DFT results

* CaAl2Si2O7(OH)2·H2O in Cmcm: vdW-DF2 ΔEf -2.53 eV/atom; vs experimental value: formation enthalpy -4858.5 kJ/mol for CaAl2Si2O8(H2O)2 (lawsonite)
* CaMn2O4 in No. 57: r²SCANh Mn spin moment 3.25 Bohr magnetons; vs experimental value: ordered moment 3.6 μB (orthorhombic, for Mn, 4.2 K)
* MnGeAs2 in I-42d: r²SCAN+rVV10 average volume per atom 23.1 Å³ per atom
* SbTeI in No. 12: r²SCANh theoretical bandgap 1.39 eV; vs experimental value: SbTeI (phase not stated): optical gap 1.28 eV (in the basal plane, light polarised E perpendicular to c)
* rhombohedral GaF3: HSE06 average volume per atom 12.2 Å³ per atom; vs experimental value: volume 11.77 Å³/atom (293 K, diffraction)
* monoclinic NiWO4: HSEsol highest Γ phonon frequency (with NAC) 932 cm⁻¹
* orthorhombic Ba2SiO4: HSE06 a-axis lattice constant 7.497 Å, b-axis lattice constant 5.810 Å, c 10.294 Å; vs experimental value: a = 7.513, b = 5.772, c = 10.225 Å (diffraction, on the paper's own axes)
* anti-NiAs-type CrH: BEEF-vdW K0 244 GPa; vs experimental value: bulk modulus 248 GPa (298 K, DAC XRD compression)
* Cu3N in Pm-3m: r²SCANh theoretical bandgap 0.77 eV; vs experimental value: band gap 1.75 eV
* strontiofluorite (SrF2): r²SCANh K0 75 GPa; vs experimental value: bulk modulus 71.3 GPa
* Li3NiCoMnO6 in C2: r2SCAN (remark: the highest of several in any direction; with HSE06's ε∞) zone-centre longitudinal optic mode frequency 704 cm⁻¹
* AlTi4N3 in No. 194: B3LYP average volume per atom 11.4 Å³ per atom; vs experimental value: volume 11.33 Å³/atom (diffraction)
* rock-salt SmS in Fm-3m, 4f electrons in the valence: r²SCAN0 theoretical minimum direct band gap 1.04 eV; vs experimental value: smallest direct gap 0.4 eV (black (divalent) phase, single crystal, 295 K, reflectivity with Kramers-Kronig transformation)
* Tl2TeI6 in No. 14: HSEsol ΔEf -0.39 eV/atom
* InAlP2 in No. 122: B3LYP ΔEf -0.67 eV/atom
* thiospinel MnCr2S4: B3LYP Mn spin moment 4.28 Bohr magnetons, Cr spin moment 2.86 Bohr magnetons; vs experimental value: ordered moment 4.7 μB (for Mn, at 4.2 K, by neutron diffraction), ordered moment 3 μB (powder, for Cr, 4.2 K, neutron diffraction)